Calculated properties

1. tetragonal Li$_{2}$HfTiRh$_{2}$Pb$_{2}$ (P$\bar{4}$m2, No. 115): LAK absorption edge at α = 10 μm⁻¹ 1.552 eV, reflectivity at 589 nm 54.33 %, index of refraction n for 589 nm light 5.065, 589 nm extinction coefficient 2.752, index of refraction n for 193 nm light 1.175, 193 nm extinction coefficient 2.269
2. rhombohedral Sc$_{4}$SiGe$_{3}$O$_{14}$ (R$\bar{3}$m, No. 166): OFR2 absorption edge at α = 10 μm⁻¹ 4.691 eV, reflectivity at 589 nm 14.38 %, index of refraction n for 589 nm light 2.221, 589 nm extinction coefficient 0.000, index of refraction n for 193 nm light 2.383, 193 nm extinction coefficient 1.194
3. kesterite CZGeS: GGA-PBEsol absorption edge at α = 10 μm⁻¹ 1.608 eV, reflectivity at 589 nm 27.42 %, index of refraction n for 589 nm light 2.821, 589 nm extinction coefficient 0.973, index of refraction n for 193 nm light 2.536, 193 nm extinction coefficient 2.177; vs lab value: refractive index = 2.65 (at 886 nm, variable-angle spectroscopic ellipsometry)
4. MoWS2Se2 (P2/m): HSE06+D3 absorption edge at α = 10 μm⁻¹ 2.344 eV, reflectivity at 589 nm 34.98 %, index of refraction n for 589 nm light 3.895, 589 nm extinction coefficient 0.022, index of refraction n for 193 nm light 2.634, 193 nm extinction coefficient 2.108
5. orthorhombic silver tetrathioarsenate (Ag$_{3}$AsS$_{4}$) (Pmn2$_{1}$, No. 31): revTPSS absorption edge at α = 10 μm⁻¹ 1.845 eV, reflectivity at 589 nm 27.43 %, index of refraction n for 589 nm light 3.021, 589 nm extinction coefficient 0.695, index of refraction n for 193 nm light 2.221, 193 nm extinction coefficient 1.262
6. triclinic Na$_{2}$Li$_{2}$HfO$_{4}$ (P$\bar{1}$, No. 2): r²SCAN absorption edge at α = 10 μm⁻¹ 4.778 eV, reflectivity at 589 nm 8.114 %, index of refraction n for 589 nm light 1.797, 589 nm extinction coefficient 0.000, index of refraction n for 193 nm light 1.981, 193 nm extinction coefficient 0.505
7. VMoO5 (P4/n): r²SCAN (remark: doubtful) absorption edge at α = 10 μm⁻¹ 1.869 eV, reflectivity at 589 nm 24.22 %, index of refraction n for 589 nm light 2.483, 589 nm extinction coefficient 0.988, index of refraction n for 193 nm light 1.548, 193 nm extinction coefficient 1.303
8. ullmannite-type IrBiSe: GGA-PBEsol absorption edge at α = 10 μm⁻¹ 1.203 eV, reflectivity at 589 nm 51.57 %, index of refraction n for 589 nm light 4.534, 589 nm extinction coefficient 2.612, index of refraction n for 193 nm light 1.449, 193 nm extinction coefficient 2.355
9. monoclinic Li$_{5}$CuO$_{4}$ (C2/m, No. 12): HSE absorption edge at α = 10 μm⁻¹ 3.220 eV, reflectivity at 589 nm 11.38 %, index of refraction n for 589 nm light 2.018, 589 nm extinction coefficient 0.000, index of refraction n for 193 nm light 1.258, 193 nm extinction coefficient 0.560
10. Ge2Mg2S3Te (Cm): M11-L absorption edge at α = 10 μm⁻¹ 2.434 eV, reflectivity at 589 nm 32.38 %, index of refraction n for 589 nm light 3.639, 589 nm extinction coefficient 0.074, index of refraction n for 193 nm light 1.844, 193 nm extinction coefficient 2.012
11. Mg4Se3O (Pm-3m): HSE absorption edge at α = 10 μm⁻¹ 4.309 eV, reflectivity at 589 nm 16.38 %, index of refraction n for 589 nm light 2.360, 589 nm extinction coefficient 0.000, index of refraction n for 193 nm light 3.437, 193 nm extinction coefficient 1.367
12. In5SbP2S3 (Pmm2): sX-LDA absorption edge at α = 10 μm⁻¹ 2.400 eV, reflectivity at 589 nm 28.40 %, index of refraction n for 589 nm light 3.248, 589 nm extinction coefficient 0.314, index of refraction n for 193 nm light 1.471, 193 nm extinction coefficient 2.064
13. cubic MgTeO$_{4}$ (F$\bar{4}$3m, No. 216): MS1 absorption edge at α = 10 μm⁻¹ 4.303 eV, reflectivity at 589 nm 4.145 %, index of refraction n for 589 nm light 1.511, 589 nm extinction coefficient 0.000, index of refraction n for 193 nm light 1.472, 193 nm extinction coefficient 0.000
14. Hg2Zn8S2Te3Se5 (C2): HSE absorption edge at α = 10 μm⁻¹ 2.570 eV, reflectivity at 589 nm 24.95 %, index of refraction n for 589 nm light 2.965, 589 nm extinction coefficient 0.289, index of refraction n for 193 nm light 2.345, 193 nm extinction coefficient 2.165
15. Hg2Be3Se3Te2 (Cm): HSE absorption edge at α = 10 μm⁻¹ 2.626 eV, reflectivity at 589 nm 26.49 %, index of refraction n for 589 nm light 3.104, 589 nm extinction coefficient 0.214, index of refraction n for 193 nm light 2.535, 193 nm extinction coefficient 2.031
16. monoclinic Mg$_{3}$SnSSe$_{3}$ (Cm, No. 8): HSE absorption edge at α = 10 μm⁻¹ 2.707 eV, reflectivity at 589 nm 27.29 %, index of refraction n for 589 nm light 3.188, 589 nm extinction coefficient 0.000, index of refraction n for 193 nm light 1.821, 193 nm extinction coefficient 1.995